First-principles data

Nb₂FeIr [P4/mmm] was studied in PBEsol (remark: without LO-TO splitting), where its top optical phonon equals 263 cm-1.
RuCuCo [Pmm2] was studied in PET-OMat-S (machine-learned potential) (remark: without LO-TO splitting), where its top optical phonon equals 248 cm-1.
CsIO₃ [R3m] ((0001) in-plane biaxial strain of -2.4%) was studied in PBEsol+D3(BJ) (remark: without LO-TO splitting), where its top optical phonon equals 707 cm-1.
Ag₂CuAl [P4/mmm] was studied in EAM (force field) (remark: without LO-TO splitting), where its top optical phonon equals 273 cm-1.
Within PBEsol, BaTa₄S₆ [P4/mmm] (remark: without LO-TO splitting) is found to have a top optical phonon of 378 cm-1.
Within r2SCAN+D3(BJ), Cl [Cmce] (P = 1.5 GPa) (remark: without LO-TO splitting) is found to have a top optical phonon of 498 cm-1. In the lab, Cl (Cmce) at ambient pressure shows a highest zone-centre phonon of 539 cm⁻¹ (Raman spectroscopy).
NbRh4Al [F-43m] was studied in PET-OMat-S (machine-learned potential) (remark: without LO-TO splitting), where its top optical phonon equals 364 cm-1.
Within MACE-MPA-0 (machine-learned potential), CaIn₂GeO₆ [R3̄] (remark: without LO-TO splitting) is found to have a top optical phonon of 560 cm-1.